First-principles data

r2SCAN gives GaAl2As3 [#119] ((110) in-plane biaxial strain of -2.4%) a cell volume per atom of 22.2 Å3/atom.

PBEsol predicts that ordered Pd2Ge0.5Si0.5 [#123] has a ρλ figure of merit for basal-plane transport of 16.05 10⁻¹⁶ Ω m², a ρλ product along [001] of 6.838 10⁻¹⁶ Ω m², a Voigt-Reuss-Hill Poisson ratio ν_VRH of 0.371, a longitudinal acoustic velocity (polycrystalline average) of 5.001 km/s, a transverse acoustic velocity v_T in polycrystalline form of 2.266 km/s and a Debye temperature (elastic) of 304.2 K.

r2SCAN predicts that MgSi2 [#166] has a cell volume per atom of 19.2 Å3/atom.

HSE06 gives Fr2NbSeBr5 [I4mm] a calculated E_g of 2.40 eV.

r2SCAN predicts that Rh2CuAl [#123] has a ΔH_f of -0.56 eV/atom.

PET-MAD-S 1.6 (machine-learned potential) predicts that L12 Pt3In has a cell volume per atom of 16.2 Å3/atom. As measured, Pt3In (Pm-3m) has a volume of 15.86 Å³/atom (diffraction).

PBEsol predicts that PdCu2Ag [#123] has a cell volume per atom of 13.5 Å3/atom.

r2SCAN predicts that NaLaRuH6 [#216] (shear strain of +6.75% between the [001] and [110] directions) has a wavenumber of the lowest-lying optical phonon at the Brillouin zone centre (negative if imaginary) of 143.8 cm^-1, an average high-frequency dielectric constant of 4.923 and a static refractive index n(0) averaged over directions of 2.219.

r2SCAN predicts that rhombohedral lanthanum gallate (under uniaxial strain of -2% in the [0001] direction) has an E_strained − E_unstrained of 4.356 meV atom⁻¹ and a uniaxial normal stress (compression negative) of -5.814 GPa.

HSE06 gives Zr5MoN6 [#164] a D(E) averaged from about 0.4 eV below to about 0.4 eV above E_F of 0.365 states/eV per atom.

SevenNet-0 (machine-learned potential) gives InGa2Al2As5 [I-4m2] (+3% uniaxial strain along [110]) an E_strained − E_unstrained of 3.558 meV atom⁻¹ and a uniaxial normal stress (compression negative) of 1.570 GPa.

PBEsol predicts that Cu2PbS2Se [#44] (remark: without LO-TO splitting) has a highest Γ-point phonon frequency of 298 cm^-1.

r2SCAN predicts that Co7Ag [Fm-3m] (on the lattice of Co7Cu) has a total magnetic moment per atom of 1.59 Bohr magnetons per atom.

RPA@PBEsol gives ZrV3Ru4 [#229] (remark: doubtful: it includes the strain energy of another functional's geometry) a ΔH_mix relative to VRu (Pm-3m) and ZrRu (Pm-3m) of 50.82 meV atom⁻¹.

HSE06 gives FeGa [Pm-3m] a total magnetic moment per atom of 1.43 Bohr magnetons per atom.

TM predicts that Na2RuBr6 [#148] has a total magnetic moment per atom of 0.22 Bohr magnetons per atom.

HSE06 predicts that FeRu3Ga12 [Amm2] has an average distance d_avg from Ru to the 9 nearest atoms of 2.543 Å.

MS-B86bl gives LaYPt2 [#38] ((001) in-plane biaxial strain of -0.8%) a D(E) averaged from about 0.2 eV below to about 0.2 eV above E_F of 0.670 states/eV per atom, a ⟨v_F⟩ of 4.719 10⁵ m/s, an E_strained − E_unstrained of 1.303 meV atom⁻¹ and a mean in-plane stress (negative in compression) of -1.058 GPa.

r2SCAN gives Ba2AgSbO6 [#87] (remark: without LO-TO splitting) a highest Γ-point phonon frequency of 679 cm^-1.

r2SCAN gives B3N2P [#21] a d_max from B to its first coordination shell of 1.846 Å.

SCAN+rVV10 gives BaPdZn2Si [#107] a cell volume per atom of 20.2 Å3/atom.

r2SCAN predicts that MoRu [#221] has a D(E) averaged from about 0.2 eV below to about 0.2 eV above E_F of 1.174 states/eV per atom, a ⟨v_F⟩ of 4.905 10⁵ m/s, a spin polarization P close to the Fermi level of 28.64 % and a maximum site-projected spin moment of 0.675 μB.

r2SCAN predicts that ordered Mg0.2Cd0.8S0.4Se0.6 [#160] (under uniaxial strain of -3% in the [0001] direction) (remark: without LO-TO splitting) has a highest Γ-point phonon frequency of 324 cm^-1.

DD-RSH-CAM gives 2H delafossite copper aluminum oxide ((11-20) in-plane biaxial strain of -2%) a calculated E_g of 4.46 eV.